Simulation summary

[PET-OMat-S (machine-learned potential)] thallium bismuth sulfide (R-3m), -1.2% [11-20] uniaxial strain: total energy per atom referenced to zero strain = 0.623 meV per atom, uniaxial normal stress (compression negative) = -0.604 GPa
[MACE-MPA-0 (machine-learned potential)] TiNiSi4 (R-3m): atomic volume = 14.8 A^3/atom
[DFT-LDA] AgGaSeS (I212121), (001)-plane biaxial strain: -3%, cell clamped out of plane: theoretical band gap = 0.73 eV; vs experiment: AgGaSeS (alloy, I-42d): band gap 2.33 eV (nanostructure, UV-vis absorption edge extrapolation)
[DFT (PBEsol)] HfSn (P213): E_f = -0.36 eV atom⁻¹
[DFT (PBEsol)] rutile tin dioxide (P42/mnm), (110) in-plane biaxial strain of -2% (remark: without LO-TO splitting): highest optical phonon frequency at Γ = 784 cm⁻¹; vs experiment: unstrained SnO2 (rutile (cassiterite), P42/mnm): highest zone-centre phonon 773 cm⁻¹ (Raman)
[PBE+D3(BJ)] Ge3SiC4 (P3m1): E_f = 0.71 eV atom⁻¹
[MACE-MPA-0 (machine-learned potential)] KRuHf2O6 (C2/m) (remark: without LO-TO splitting): highest optical phonon frequency at Γ = 698 cm⁻¹
[HSE06@PBE] Cs4SnS4 (P-43m), (001) in-plane biaxial strain of +2.4%: theoretical band gap = 3.38 eV